Computed values

At the PBE level, hexagonal close-packed palladium shows an elastic stiffness constant C13 of 121.9 GPa, an elastic stiffness constant C33 of 254.1 GPa, an elastic stiffness constant C44 of 27.84 GPa, a Voigt-Reuss-Hill Poisson ratio ν_VRH of 0.397, a longitudinal acoustic velocity (polycrystalline average) of 4.397 km/s and a transverse acoustic velocity vT in polycrystalline form of 1.821 km/s. Experimentally, Pd (Fm-3m) has a transverse speed of sound of 1.958 km/s (298 K, quasi-isotropic). Experimentally, Pd (fcc, Fm-3m) has a Poisson's ratio of 0.39 (298 K, annealed) and a longitudinal speed of sound of 4540 m/s (293 K).

According to PBE+D3(BJ), ordered W0.5Mo0.5O2 (space group P-3m1, #164) has an elastic stiffness constant C13 of 9.31 GPa, an elastic stiffness constant C33 of 56.90 GPa, an elastic stiffness constant C44 of 10.00 GPa and a Voigt-Reuss-Hill Poisson ratio ν_VRH of 0.268.

At the PBEsol level, AlB2-type VB2 (space group P6/mmm) shows an elastic stiffness constant C13 of 132.9 GPa, an elastic stiffness constant C33 of 513.6 GPa, an elastic stiffness constant C44 of 242.8 GPa, a Voigt-Reuss-Hill Poisson ratio ν_VRH of 0.166, a longitudinal acoustic velocity (polycrystalline average) of 11.08 km/s and a transverse acoustic velocity vT in polycrystalline form of 7.008 km/s.

According to optB88-vdW, tantalum phosphide (space group P-6m2, #187) has an elastic stiffness constant C13 of 148.7 GPa, an elastic stiffness constant C33 of 417.6 GPa, an elastic stiffness constant C44 of 193.1 GPa, a Voigt-Reuss-Hill Poisson ratio ν_VRH of 0.240, a longitudinal acoustic velocity (polycrystalline average) of 5.757 km/s and a transverse acoustic velocity vT in polycrystalline form of 3.368 km/s.

At the PBEsol level, ZrVC2 (space group P4/mmm, #123) shows an elastic stiffness constant C13 of 108.6 GPa, an elastic stiffness constant C33 of 575.6 GPa, an elastic stiffness constant C44 of 162.2 GPa, a directionally averaged bare plasma frequency of 4.601 eV, a Drude plasma frequency for light polarized in the basal plane of 4.144 eV and an ωp ∥ c of 5.400 eV.

According to PBEsol, anti-NiAs-type niobium mononitride (starting from the NiAs-type structure) has an elastic stiffness constant C13 of 165.0 GPa, an elastic stiffness constant C33 of 809.1 GPa, an elastic stiffness constant C44 of 278.8 GPa, a relative energy E_rel (reference: P63/mmc structure) of 137.9 meV atom⁻¹, a Voigt-Reuss-Hill Poisson ratio ν_VRH of 0.254 and a longitudinal acoustic velocity (polycrystalline average) of 8.411 km/s. As measured, NbN (hexagonal epsilon-NbN, P63/mmc) has a Poisson's ratio of 0.272 (ceramic, 300 K, ultrasonic interferometry) and a longitudinal speed of sound of 8.77 km/s (ceramic, 300 K, ultrasonic interferometry).

At the r2SCAN+rVV10 level, NaAgSe (space group P4/nmm, #129) shows an elastic stiffness constant C13 of 30.38 GPa, an elastic stiffness constant C33 of 71.81 GPa, an elastic stiffness constant C44 of 17.93 GPa, a Voigt-Reuss-Hill Poisson ratio ν_VRH of 0.298, a longitudinal acoustic velocity (polycrystalline average) of 3.577 km/s and a transverse acoustic velocity vT in polycrystalline form of 1.918 km/s.

At the PBE level, ScInGa2O6 (space group R3, #146) shows an elastic stiffness constant C13 of 110.5 GPa, an elastic stiffness constant C33 of 256.8 GPa, an elastic stiffness constant C44 of 65.29 GPa, a Voigt-Reuss-Hill Poisson ratio ν_VRH of 0.317, a longitudinal acoustic velocity (polycrystalline average) of 6.885 km/s and a transverse acoustic velocity vT in polycrystalline form of 3.564 km/s.